Simulation summary

| formula | symmetry | case | method | remark | result | measured |
|---|---|---|---|---|---|---|
| TiPTe | Immm, #71 | in the TiPSe lattice | r²SCAN | without LO-TO splitting | top zone-centre optical mode 419 cm^-1 | - |
| CdZnHg2SeTe3 | Cm, #8 | - | r²SCAN | - | average nearest-neighbor distance around Hg (CN = 4) 2.803 Å; average nearest-neighbor distance around Zn (CN = 4) 2.620 Å | - |
| TiRhCu2 | I4/mmm, #139 | - | GGA-PBEsol | - | elastic stiffness coefficient c13 146.3 GPa; elastic stiffness coefficient c33 262.8 GPa; elastic stiffness coefficient c44 113.5 GPa; Poisson's ratio νH in the Hill approximation 0.342; aggregate compressional wave velocity VP 5.622 km/s; isotropic aggregate VS 2.754 km/s | - |
| Mg3PdAl3Ge2 | P-62m, #189 | - | HSE | - | density of states within about 0.2 eV of the Fermi energy 0.163 states/eV per atom | - |
| Ca2Sb | P4/nmm, #129 | - | GGA-PBEsol | - | density of states within about 0.2 eV of the Fermi energy 1.125 states/eV per atom; intraband plasma frequency ωp (isotropic average) 1.946 eV; ħω_p,ab 2.078 eV; intraband plasma frequency ωp (E ∥ c) 1.651 eV; orientation-averaged ρλ product 21.04 10⁻¹⁶ Ω m²; resistivity–mean free path product in the basal plane 18.06 10⁻¹⁶ Ω m² | - |
| Cs3ReO4 | I-42m | - | GGA-PBEsol | - | calculated Eg 1.78 eV | - |
| CuInSnTe3Se | P1, #1 | - | DD-r2SCANH | - | calculated Eg 0.93 eV | - |
| TiNiSi | C2/m | - | GGA-PBEsol | - | incompressibility 181 GPa | - |
| In3Al2P2As3 | R3m, #160 | in the In3Ga2P2As3 lattice | MACE-MPA-0 (machine-learned potential) | - | lowest ω_opt(Γ) (< 0 if imaginary) 36.15 cm^-1 | - |
| Y3PSe2 | P-3m1 | - | GGA-PBEsol | without LO-TO splitting | top zone-centre optical mode 311 cm^-1 | - |
| Ti3MoC2N2 | Cmmm, #65 | - | MACE-MPA-0 (machine-learned potential) | - | atomic volume 9.9 Å³/atom | - |
| Mg6ZnSn | Amm2, #38 | - | BLYP | - | density of states within about 0.2 eV of the Fermi energy 0.414 states/eV per atom | - |
| Rb2GaF5 | P4/mmm, #123 | - | HSE | - | formation energy per atom -2.92 eV per atom | - |
| Mo2Si | P-3m1, #164 | - | RPA@r2SCAN | - | formation energy per atom 0.02 eV per atom | - |
| Cu2ZnSnSe3S | Cm, #8 | - | r²SCAN | without LO-TO splitting | top zone-centre optical mode 309 cm^-1 | - |
| LiLa2CuO2S2 | P-4m2 | -0.8% biaxial strain in the (100) plane | r2SCAN+D4 | - | atomic volume 16.7 Å³/atom | - |
| NiCu3Ag2 | P-3m1 | -1% uniaxial strain along [0001] | GGA-PBEsol | - | atomic volume 13.0 Å³/atom | - |
| 3R-WS2 | R3m, #160 | - | r2SCAN+D3(BJ) | - | atomic volume 18.0 Å³/atom | volume 17.74 Å³/atom (diffraction) |
| HfTi2Ru3Fe3Ge3 | Imm2 | - | r2SCAN+rVV10 | doubtful | me* 1.47 m0 | - |
| Ca3CuAg2 | P4/mmm, #123 | - | GGA-PBEsol | - | bulk resistivity at room temperature 11.8 uOhm cm | - |
| HfNiCuIn | F-43m, #216 | under biaxial strain of -3% in the (001) plane, other dimensions fixed | r²SCAN | without LO-TO splitting | top zone-centre optical mode 209 cm^-1 | - |
| Ti6GaAs2 | P-62m, #189 | - | GGA-PBEsol | - | elastic stiffness coefficient c33 195.1 GPa; elastic stiffness coefficient c44 88.00 GPa; Poisson's ratio νH in the Hill approximation 0.273; aggregate compressional wave velocity VP 6.438 km/s; isotropic aggregate VS 3.599 km/s; θD from elastic constants 476.0 K | - |
| Sc2AgC | R-3m, #166 | - | GGA-PBEsol | - | formation energy per atom -0.40 eV per atom | - |
| In3Al3P5N | P3m1 | - | GGA-PBEsol | - | incompressibility 82 GPa | - |